r2SCAN meta-GGA gives Sr2Mn2O5 (space group Pbam) (-1.5% biaxial strain in the (010) plane) (remark: not the ground state) a net magnetic moment of 0.89 μB per atom.
DFT (PBEsol) predicts that LaPb2Ru3 (space group P6/mmm) (pressurized to 6 GPa) has a net magnetic moment of 0.08 μB per atom.
PBE+U predicts that Cu2FeSiTe4 (space group Fmm2) ((001) in-plane biaxial strain of -0.8%) has a net magnetic moment of 0.00 μB per atom.
optB88-vdW gives CoPS3 (space group C2/m) a net magnetic moment of 0.20 μB per atom.
r2SCAN meta-GGA gives Ca2GaVO6 (space group Fm-3m) a net magnetic moment of 0.00 μB per atom.
DFT (PBE) gives LaMn4Zn8 (space group I4/mmm) (lattice parameters set to LaMn4Al8 values) a net magnetic moment of 0.81 μB per atom.
r2SCAN meta-GGA predicts that NiO3Sn (space group R3c) has a net magnetic moment of 0.00 μB per atom.
revPBE gives ClHNi4 (space group P-1) (lattice parameters set to V4HCl values) a net magnetic moment of 0.46 μB per atom.
DFT (PBEsol) predicts that O4TaV (space group Cmmm) (pressurized to 15 GPa) has a net magnetic moment of 0.31 μB per atom.
PBE+D3(BJ) gives NiPS3 (space group C2/m) ([010] axis strained uniaxially by +1.2%) (remark: not the ground state) a net magnetic moment of 0.39 μB per atom.
DFT (PBEsol) gives BrMgPV (space group Pmm2) a net magnetic moment of 0.75 μB per atom.
Experiment gives CrO6ReSr2 (Fm-3m) a saturation moment per atom of 0.129 μB (film, magnetometry). DFT (PBE) predicts that cubic double perovskite CrO6ReSr2 ((001) in-plane biaxial strain of -0.5%) (remark: doubtful) has a net magnetic moment of 0.10 μB per atom.
DFT (PBEsol) gives AgFe2InTe4 (space group I-42m) (+1.5% biaxial (001) strain at constant perpendicular cell length) a net magnetic moment of 0.00 μB per atom.
r2SCAN meta-GGA predicts that NbTiCo4 (space group F-43m) has a net magnetic moment of 0.89 μB per atom.
DFT (PBE) gives AlP2Ti (space group P-4m2) a net magnetic moment of 0.22 μB per atom.
r2SCAN meta-GGA gives FeMnO6Ti2 (space group R3) (pressurized to 4.5 GPa) a net magnetic moment of 0.10 μB per atom.
DFT (PBEsol) predicts that CrN2Zr (space group P4/mmm) (lattice parameters set to ZrTiN2 values) has a net magnetic moment of 0.72 μB per atom.
DFT (PBE) predicts that C15 Co2Ta (space group Fd-3m) has a net magnetic moment of 0.21 μB per atom.
PW91 gives Al3AuGd (space group I4mm) a net magnetic moment of 1.40 μB per atom.
Experiment gives unstrained Fe0.5Ni0.5 (alloy, Fm-3m) a saturation moment per atom of 1.56 μB (single crystal, 300 K, disordered, volume magnetization). DFT (PBEsol) gives L10 FeNi (space group P4/mmm) (-3% uniaxial strain along [110]) a net magnetic moment of 1.55 μB per atom.
revPBE gives O8TiV3 (space group P2/m) ((001) in-plane biaxial strain of -2.25%) a net magnetic moment of 0.25 μB per atom.
LAK predicts that FeTe (space group F-43m) (remark: not the ground state) has a net magnetic moment of 1.86 μB per atom.
DFT (PBE) gives CrNbSe4 (space group Cmmm) a net magnetic moment of 0.44 μB per atom.
DFT-LDA predicts that Bi2CaMn (space group P4/nmm) ((100) in-plane biaxial strain of +3.6%) has a net magnetic moment of 0.00 μB per atom.
DFT-LDA predicts that 1T-S2V has a net magnetic moment of 0.00 μB per atom.
DFT (PBEsol) gives CoMnNiPt (space group Pmmm) (remark: doubtful) a net magnetic moment of 1.20 μB per atom.
HSE03 predicts that Ba2FeNbO6 (space group P4/mmm) (remark: not the ground state) has a net magnetic moment of 0.50 μB per atom.
rev-vdW-DF2 predicts that Mn2P2S3Se3 (space group R3) ((0001) in-plane biaxial strain of +1%) has a net magnetic moment of 0.00 μB per atom.
WC gives MnTe (space group P63/mmc) (+2% biaxial strain in the (11-20) plane) a net magnetic moment of 0.00 μB per atom.
AM05 predicts that HfO6RuSr2 (space group I4/m) has a net magnetic moment of 0.20 μB per atom.
r2SCAN meta-GGA predicts that AgCrO3Rb (space group Pnma) has a net magnetic moment of 0.33 μB per atom.
r²SCAN+rVV10 gives CoCsF4Li (space group P4/mmm) (pressurized to 4.5 GPa) (remark: doubtful) a net magnetic moment of 0.00 μB per atom.